| Crystal | Space group | Case | Method | Remark | Result | measured |
|---|---|---|---|---|---|---|
| C2H6Zn | P2_1/c | - | HSE06+D3 | - | computed band gap 5.46 eV | - |
| AgTiTe2 | Cm | - | rMS-RPBEl | - | density of states within about 0.4 eV of the Fermi level 0.672 states/eV per atom | - |
| HfZrS2Te2 | - | nanosheet, +1.5% uniaxial strain in its plane, at right angles to a shortest lattice vector, other dimensions held | r²SCAN | doubtful: the k-mesh, or the interpolation on it, may be too coarse | lowest optical phonon at the zone centre (negative if imaginary) -127.6 cm⁻¹ | - |
| ZrCr2MnO8 | Cm | - | SevenNet-l3i5 (machine-learned potential) | - | volume 12.6 Å³/atom | - |
| Pt4NiCu5 | P4/mmm | -1% biaxial strain in the (001) plane | LAK | - | computed band gap 0.00 eV | - |
| ordered GeTe0.75Se0.25 | Pm-3m | - | PBEsol | - | bulk modulus 57 GPa | - |
| LiFeCrF6 | C2/c | - | r²SCAN | - | largest spin moment on one atom 3.750 μB | - |
| Fe2AlB2 MAB phase | - | - | MS-PBEl | - | net moment 0.58 μB/atom | saturation moment per atom = 0.5 μB (orthorhombic AlFe2B2 type, powder, SQUID magnetometry) |